Calculated properties

With rVV10, we obtain for a N_S center (site 4 of 4) in trigonal MoSTe (P3m1, trigonal) (with 25% nitrogen) a calculated highest occupied to lowest unoccupied eigenvalue gap of 0.000 eV.

Calculations on a neutral N vacancy (site 6 of 6) in InAl5N6 (Cm) (36-atom cell, from the pure elements) with PBEsol yield a formation enthalpy of 4.6 eV.

With LDA, we obtain for TiO2(B) an atomic volume of 12 Å3/atom. In experiments on TiO2 (P42/mnm), the volume is 10.41 Å³/atom (diffraction).

Calculations on trigonal Rb2Pb2Sn2O7 (P-3, trigonal) with PBEsol (remark: doubtful) yield a hole eff. mass (directional harmonic avg.) of 3.256 m_0.

Calculations on monoclinic Mg5Ag2Zn5 (Pm, monoclinic) with PBEsol yield a DOS within ~0.4 eV of EF of 0.317 states/eV per atom.

Calculations on a Ti_Nb center in ferroelectric LiNbO3 (R3c, rhombohedral) (1 out of 8) with PBEsol yield a total spin moment per cell of 1 μB and a highest spin moment of any atom of 0.137 μB.

With r²SCAN, we obtain for a two-dimensional crystal of triclinic MnS2 (P-1, triclinic) (2 layers thick) a CBM depth below vacuum of 5.3 eV.

Calculations on the tetragonal Ni3Fe(100) surface (I4/mmm, tetragonal) (slab thickness = 3.5 Å) with PBE yield an electron work function of 4.7 eV.

Calculations on the tetragonal HfTiNbN3(110) surface (I4mm, tetragonal) (slab thickness = 6.6 Å) with PBEsol yield an average nearest-neighbor distance of 2.092 Å, a slab thickness d between the centres of the outermost atoms of 4.643 Å and a shortest interatomic distance of 1.983 Å.

Calculations on orthorhombic Hf3NbO8 (Pmm2, orthorhombic) with PBEsol yield a lattice parameter along the a axis of 3.551 Å, a lattice constant b of 7.088 Å and a unit-cell parameter c of 5.089 Å.

With PBEsol, we obtain for the monoclinic PtCu3(100) surface (P2/m, monoclinic) (slab thickness = 4.2 Å) an electron work function of 5.2 eV.

With PBE0@PBE, we obtain for rutile MgF2 (P42/mnm, tetragonal) a calculated maximum gap around the Fermi energy of 10.14 eV and a calculated highest occupied to lowest unoccupied eigenvalue gap of 10.14 eV. In the lab, it shows an optical gap of 11.8 eV (single crystal).

With rev-vdW-DF2, we obtain for a two-dimensional crystal of rhombohedral Bi2Se3 (3 layers thick) a calculated direct gap Eg,dir of 0.399 eV. Experimentally, Bi2Se3 (tetradymite-type, 2 quintuple layers, R-3m) has an optical gap of 0.8 eV (few layers, film, 2 layers, optical absorption).

Calculations on a neutral V_N center in willemite-II Si3N4 (supercell of 28 atoms) with PBEsol yield a total spin moment per cell of 1 μB and a highest spin moment of any atom of 0.044 μB.

Calculations on a two-dimensional crystal of tetragonal CuCrTe2 (P-4m2, tetragonal) (3 layers thick) with rev-vdW-DF2 yield a DOS within ~0.2 eV of EF of 0.625 states/eV per atom, a spin polarisation of the electronic states near the Fermi level of 99.93 % and a highest spin moment of any atom of 3.006 μB.

With LDA, we obtain for rhombohedral GaAl2N3 (R3, rhombohedral) (remark: doubtful: it includes the strain energy of another functional's geometry) a formation enthalpy of -1.6 eV atom⁻¹.